Calculated properties

Within MACE-MPA-0 (machine-learned potential), CdHgZnS3 (P3m1) (remark: without LO-TO splitting) is found to have a top zone-centre optical mode of 295 1/cm.
Within PET-MAD-S 1.6 (machine-learned potential), NaAu$_{3}$S$_{2}$ (#12) (remark: without LO-TO splitting) is found to have a top zone-centre optical mode of 361 1/cm.
Fe$_{2}$PtPdNi$_{4}$ (#47) was studied in PET-OMat-S (machine-learned potential) (remark: without LO-TO splitting), where its top zone-centre optical mode equals 253 1/cm.
wurtzite InSb (P63mc) (-1.5% uniaxial strain along [1-100]) was studied in LDA (remark: doubtful: differences from other cells or methods may come from unequal k-meshes, smearings or other settings; without LO-TO splitting), where its top zone-centre optical mode equals 189 1/cm. Experiment gives unstrained InSb (zinc blende, F-43m) a highest zone-centre phonon of 180 cm⁻¹ (Raman spectroscopy).
Within revPBE, GaAlAsSb (R3m) (remark: without LO-TO splitting) is found to have a top zone-centre optical mode of 311 1/cm.
Within MACE-MPA-0 (machine-learned potential), a nanosheet of SnSe (remark: without LO-TO splitting) is found to have a top zone-centre optical mode of 182 1/cm.
Cs2SnGeCl6 (P4/mmm) was studied in MACE-MPA-0 (machine-learned potential) (remark: without LO-TO splitting), where its top zone-centre optical mode equals 260 1/cm.
ordered W$_{0.5}$Mo$_{0.5}$O$_{3}$ (#123) was studied in MACE-MPA-0 (machine-learned potential) (remark: without LO-TO splitting), where its top zone-centre optical mode equals 832 1/cm.
L10 NiPt (P4/mmm) was studied in EAM (force field) (remark: without LO-TO splitting), where its top zone-centre optical mode equals 245 1/cm.
Within LDA, hcp Cu (remark: without LO-TO splitting) is found to have a top zone-centre optical mode of 273 1/cm.
Within r2SCAN, NbWCN (#25) (-4.5% biaxial (010) strain at constant perpendicular cell length) (remark: without LO-TO splitting) is found to have a top zone-centre optical mode of 765 1/cm.
elpasolite Cs$_{2}$LiYCl$_{6}$ (uniaxial strain ∥ [001]: -0.8%) was studied in PBE (remark: without LO-TO splitting), where its top zone-centre optical mode equals 267 1/cm.
ordered W$_{0.5}$Mo$_{0.5}$Se$_{2}$ (#187) (+4.5% (0001) biaxial strain) was studied in PBE+D3(BJ) (remark: without LO-TO splitting), where its top zone-centre optical mode equals 334 1/cm.
ordered Si$_{0.5}$Ge$_{0.5}$ (#51) ([010]–[100] shear strain: +5.4%) was studied in MACE-MPA-0 (machine-learned potential) (remark: without LO-TO splitting), where its top zone-centre optical mode equals 413 1/cm. Experimentally, Si0.5Ge0.5 (diamond-type random alloy, Fd-3m) has a highest zone-centre phonon of 490 cm⁻¹ (film, 300 K, Raman scattering).
Within PET-OMat-S (machine-learned potential), WPd$_{2}$NiSi$_{2}$ (#156) (remark: without LO-TO splitting) is found to have a top zone-centre optical mode of 285 1/cm.
Within PET-OMat-S (machine-learned potential), CoSiC (#216) (remark: without LO-TO splitting) is found to have a top zone-centre optical mode of 366 1/cm.
Within MACE-MPA-0 (machine-learned potential), La2CoTiS6 (P4/mmm) (remark: without LO-TO splitting) is found to have a top zone-centre optical mode of 388 1/cm.
ordered In$_{0.5}$Sc$_{0.5}$N (#156) was studied in SevenNet-l3i5 (machine-learned potential) (remark: without LO-TO splitting), where its top zone-centre optical mode equals 591 1/cm.
Within r2SCAN, ordered Si$_{0.625}$Ge$_{0.375}$ (#215) (at a pressure of 0.5 GPa) (remark: without LO-TO splitting) is found to have a top zone-centre optical mode of 477 1/cm.
Hg$_{4}$Zn$_{4}$S$_{7}$Se (#156) was studied in Stillinger-Weber (force field) (remark: without LO-TO splitting), where its top zone-centre optical mode equals 448 1/cm.
Within PBEsol, CsGeClI2 (P4/mmm) (remark: without LO-TO splitting) is found to have a top zone-centre optical mode of 79 1/cm.
ordered In$_{0.5}$Ga$_{0.5}$Sb (#26) was studied in PET-OMat-S+D3(BJ) (machine-learned potential) (remark: without LO-TO splitting), where its top zone-centre optical mode equals 207 1/cm.
Within PET-OMat-S (machine-learned potential), In$_{2}$GaAs$_{3}$ (#119) (+1.2% (001) biaxial strain) (remark: without LO-TO splitting) is found to have a top zone-centre optical mode of 224 1/cm.
Zn$_{2}$CdHgS$_{4}$ (#111) was studied in PET-OMat-S (machine-learned potential) (remark: without LO-TO splitting), where its top zone-centre optical mode equals 289 1/cm.